DFT results

Calculations on Co₂PtSi₆ in P-3m1 with PBEsol yield a volume per atom of 14 Å3/atom.
Calculations on rock-salt CSi in Fm-3m with PBE yield a volume per atom of 8 Å3/atom. In experiments on CSi (24-layer polytype, R3m), the volume is 10.37 Å³/atom (diffraction).
Calculations on Al₈Pt₃Ti in C222 with PBE yield an electronic DOS in a window of about ±0.4 eV centered on the Fermi energy of 0.476 states/eV per atom.
With PBE, we obtain for Cu2AlGaO4 in P-3m1 (-3% biaxial strain in the (0001) plane) (remark: doubtful) a strain along the (0001) plane normal of 1.073 %.
Calculations on Al₂GaN₃ in P3m1 with GW (G₀W₀@LDA) yield a calculated smallest direct gap of 4.225 eV. Experimentally, Al2GaN3 (alloy, P63mc) has a band gap of 4.87 eV (film, optical transmittance and reflectance).
With GFN1-xTB (tight binding), we obtain for Al₆GaP₇ in R3m ([1-100] axis strained uniaxially by +3%) a volume per atom of 22 Å3/atom.
With rigid-ion Morse (force field), we obtain for ordered Mg₀.₄Zn₀.₆O in Imm2 (biaxially strained by +1% in the (001) plane) a volume per atom of 12 Å3/atom.
Calculations on CdClPSr in Pmm2 (with the lattice vectors of CaCdPCl) with RPBE yield an electronic DOS in a window of about ±0.2 eV centered on the Fermi energy of 0.080 states/eV per atom.
With PBE, we obtain for BaSrTiSnO6 in Pmmm (at 5 GPa) a lowest ω_opt(Γ) (< 0 if imaginary) of -216.7 cm^-1.
With PBE, we obtain for Hf₂N₅NbZr₂ in I4/mmm (biaxially strained by +2% in the (110) plane) a lattice parameter a of 3.223 Å, a c lattice constant of 23.25 Å, a density ρ of 9.664 g cm⁻³, an average nearest-neighbor distance ⟨dNN⟩ of 2.242 Å, a shortest N nearest-neighbour distance of 2.222 Å and a largest N–ligand distance in the first coordination shell of 2.394 Å.
Calculations on BiILaNa in P4/mmm with r2SCANh yield a calculated smallest direct gap of 0.493 eV.
With HSE06@PBE, we obtain for an ultrathin sheet of SSeW a calculated smallest direct gap of 2.410 eV.
With CHGNet 0.3.0 (machine-learned potential), we obtain for FeO₆RuSc₂ in R3 a C44 of 35.93 GPa, a ν_VRH of 0.375, a polycrystalline longitudinal elastic wave velocity vl of 5.838 km/s, a polycrystalline shear wave velocity of 2.609 km/s and a θD^el of 389.5 K.
With PET-OMAD-S (machine-learned potential), we obtain for GaLaSe₃ in Imma an energy relative to the R-3c phase of 8.04 meV/atom.
With PET-MAD-S 1.6 (machine-learned potential), we obtain for AgAlZn₂ in F-43m a ΔEf of 0.1 eV per atom.
With LDA, we obtain for Se₄SnZr in P2/m (+3% biaxial strain in (100), no Poisson relaxation) a calculated band gap Eg of 0.0 eV.